Ti5C2N3 (I4/mmm), uniaxially strained by +3% along [001] by GFN1-xTB (tight binding) => energy relative to the unstrained structure 8.343 meV/atom, uniaxial stress (tension positive) 8.865 GPa
Cd2Zr2P3Cl3 (C2/m), +3% strain along the [001] axis, no transverse cell relaxation by PBE+D3(BJ) => ⟨d_NN⟩ 2.590 Å, shortest P nearest-neighbour distance 2.491 Å, maximum distance from P to its first-shell neighbors 2.708 Å
InCu7O4 (C2/m), -2% (001) biaxial strain by MACE-MPA-0 (machine-learned potential) => cell volume per atom 14.3 Å³/atom
SnSiO4 (Cmmm), +3% (001) biaxial strain by rigid-ion Morse (force field) => energy relative to the unstrained structure 25.65 meV/atom, direction-averaged in-plane stress σ_ip (positive for tension) 12.90 GPa
NbTi3O8 (Pmm2) by DFT (PBE) (remark: doubtful) => D(E) averaged from about 0.4 eV below to about 0.4 eV above E_F 0.335 states/eV per atom
SnSe, sheet, +1.5% biaxial strain in its plane by DFT-LDA => energy relative to the unstrained structure 4.112 meV/atom, average in-plane stress σ_2D (+ tensile, − compressive) 0.940 N/m
Y2GaVO7 (Cm) by DFT (PBEsol) => lattice parameter along the a axis 6.874 Å, lattice constant b 9.235 Å, unit-cell edge length c 5.051 Å, ρ 4.350 g/cm3, ⟨d_NN⟩ 1.842 Å, cell angle beta (conventional cell) 102.2 °
AgInCuSn (Pmn21), under +3.6% shear between [100] and [010] by PBE+D3(BJ) => D(E) averaged from about 0.2 eV below to about 0.2 eV above E_F 0.359 states/eV per atom
Ga2Al3PSb4 (R3m) by r2SCAN meta-GGA => lattice parameter along the a axis 4.259 Å, unit-cell edge length c 52.20 Å, ρ 4.486 g/cm3, ⟨d_NN⟩ 2.571 Å, shortest Ga nearest-neighbour distance 2.624 Å, maximum distance from Ga to its first-shell neighbors 2.648 Å
TaNbC2 (R-3m) by PET-OMat-S (machine-learned potential) (remark: without LO-TO splitting) => highest phonon wavenumber at q = 0 (without LO–TO splitting) 653 cm^-1
Ca3Ni2O5 (Cm) by PBE+U => cell volume per atom 12.7 Å³/atom
monoclinic nickel diphosphide by DFT (PBE) (remark: doubtful: it includes the strain energy of another functional's geometry) => ΔE_f -0.38 eV/atom [experiment: formation enthalpy = -129.3 kJ/mol (298 K, relative to white phosphorus)]
Sb2Te3 (antimony(III) telluride) (R-3m), under 6 GPa by CHGNet 0.3.0+D3(BJ) (machine-learned potential) (remark: doubtful: it relaxed to a cell whose proportions differ from the given one's by over 8%) => cell volume per atom 28.4 Å³/atom [experiment: Sb2Te3 (R-3m) at ambient pressure: volume = 31.97 Å³/atom (302 K, diffraction)]
ReO3-type aluminium fluoride by DFT (PBE) => cell volume per atom 12.2 Å³/atom [experiment: AlF3 (R-3c): volume = 10.92 Å³/atom (diffraction)]
TiMoN2 (P-6m2), uniaxially strained by +0.5% along [0001] by DFT (PBE) => lattice parameter along the a axis 2.878 Å, unit-cell edge length c 11.11 Å, ρ 7.162 g/cm3, ⟨d_NN⟩ 2.156 Å, shortest N nearest-neighbour distance 2.132 Å, maximum distance from N to its first-shell neighbors 2.198 Å
In6NBr3 (Fm-3m) by PET-OMat-S (machine-learned potential) (remark: without LO-TO splitting) => highest phonon wavenumber at q = 0 (without LO–TO splitting) 135 cm^-1
Mg4GeSiO8 (P3m1), uniaxially strained by +1.6% along [0001] by PBE0@PBE => theoretical E_g 6.45 eV
CdZnCl4 (P2/m) by DFT-LDA (remark: doubtful) => harmonic average of the effective mass of holes over crystal directions 1.261 m0
ReMoO6 (Imma), under 4.5 GPa by r2SCAN meta-GGA => lattice parameter along the a axis 7.473 Å, lattice constant b 7.464 Å, unit-cell edge length c 7.632 Å, ρ 5.900 g/cm3, ⟨d_NN⟩ 1.819 Å
rock-salt indium monoselenide (Fm-3m) by DFT-LDA => bulk modulus B_0 61 GPa [experiment: bulk modulus = 51.2 GPa (rock-salt, high-pressure phase, extrapolated to zero pressure, powder XRD)]
CoFe (R-3m) by DFT-LDA => magnetic moment per atom 2.11 μ_B/atom [experiment: CoFe (Pm-3m): net moment = 2.42 μB/atom (at room temperature, by vibrating sample magnetometry, on an annealed powder)]
LuNaSSe (I41md) by r2SCAN meta-GGA => ρ 5.692 g/cm3, ⟨d_NN⟩ 2.719 Å, lattice parameter along the a axis 5.580 Å, unit-cell edge length c 11.58 Å, mean Na-site bond distance (CN = 5) 2.832 Å
KScAg4O4 (I-4m2), at 20 GPa by r2SCAN meta-GGA => lattice parameter along the a axis 5.012 Å, unit-cell edge length c 10.25 Å, ρ 7.473 g/cm3, ⟨d_NN⟩ 2.063 Å, shortest Ag nearest-neighbour distance 2.064 Å, maximum distance from Ag to its first-shell neighbors 2.129 Å
HfNbO4 (R-3m), biaxially strained by -3% in the (0001) plane, cell otherwise fixed by DFT (PBEsol) => D(E) averaged from about 0.2 eV below to about 0.2 eV above E_F 0.826 states/eV per atom, energy relative to the unstrained structure 36.96 meV/atom, direction-averaged in-plane stress σ_ip (positive for tension) -20.50 GPa